Computed values

compound  space group  functional  result  observed
face-centered cubic Ir  -  PBE  a-axis length 3.873 Å; crystal density 21.97 g/cm3; average nearest-neighbor distance ⟨dNN⟩ 2.739 Å  a = 3.837 Å (fcc, synchrotron powder XRD), density 22.5 g/cm³ (cubic)
Cu3AsSe3S  R3m  PET-OMat-S (machine-learned potential)  VRH shear modulus G 19.15 GPa; Young's modulus (Voigt–Reuss–Hill average) 47.41 GPa; single-crystal elastic constant C11 76.70 GPa; single-crystal elastic constant C12 40.08 GPa; single-crystal elastic constant C13 9.97 GPa; single-crystal elastic constant C33 34.22 GPa  -